DFT results

crystal	symmetry	case	functional	calculated band gap [eV]	experimental value
Ga3P2Sb	P2/m, #10	-	r²SCAN	0.00	Ga3P2Sb (alloy, F-43m): band gap 1.7 eV (film, spectroscopic ellipsometry)
GaAl3B2N6	P3m1, #156	under an applied pressure of 12 GPa	GGA-PBE	3.74	-
WSSe	-	freestanding sheet	AM05	1.86	-
BaTiO3	I4/m, #87	-	HSE	3.92	BaTiO3 (P4mm): band gap 3.1 eV (single crystal)
K5CuSb2	R-3m, #166	(0001) biaxial strain, ε = +1.2%	PBEsol0	2.05	-
hexagonal YAlO3	P63/mmc	-	TPSS	3.86	-
CaSnCl4	P4/nmm, #129	-	HSE06@PBE	3.78	-
Ga3AlP3Sb	Pmm2	on the lattice of Ga3AlAs3Sb	rSCAN	0.77	-